DFT results

Ti2CN (Cmmm) was studied in PBE, where its V/N equals 10 Å³ per atom. Within SevenNet-0 (machine-learned potential), TaTi (Cmmm, No. 65) (+1% (001) biaxial strain) is found to have a V/N of 18 Å³ per atom. Within PBEsol, NaMoO3 (R-3c) (started as R-3c) is found to have a V/N of 11 Å³ per atom. Within rVV10, SnGeSeTe (R3m) is found to have a V/N of 29 Å³ per atom. Within PBEsol, ordered In₀.₅Al₀.₅As₀.₂₅Sb₀.₇₅ (Pmm2, No. 25) is found to have a V/N of 30 Å³ per atom. elpasolite-type AgCs₂F₆In was studied in PW91, where its V/N equals 19 Å³ per atom. ordered CuGa₀.₅Al₀.₅O₂ (P3̄m1, No. 164) (+1% (0001) biaxial strain) was studied in PBEsol, where its V/N equals 11 Å³ per atom. NbO₆Pb₂Zr (P4/mmm, No. 123) was studied in PBE, where its V/N equals 14 Å³ per atom. Within MACE-MPA-0 (machine-learned potential), tetragonal YOCl (P4/nmm) is found to have a V/N of 17 Å³ per atom. Experimentally, it has a volume of 16.75 Å³/atom (diffraction). InSn₃ (Fm3̄m, No. 225) (+1.6% [111] uniaxial strain) was studied in r2SCAN, where its V/N equals 27 Å³ per atom. ordered Ti₀.₅Hf₀.₅ (Pmm2, No. 25) (+2% [100] uniaxial strain) was studied in PET-OMat-S (machine-learned potential), where its V/N equals 20 Å³ per atom. AlLuO₃ (P3m1, No. 156) was studied in PBE, where its V/N equals 12 Å³ per atom.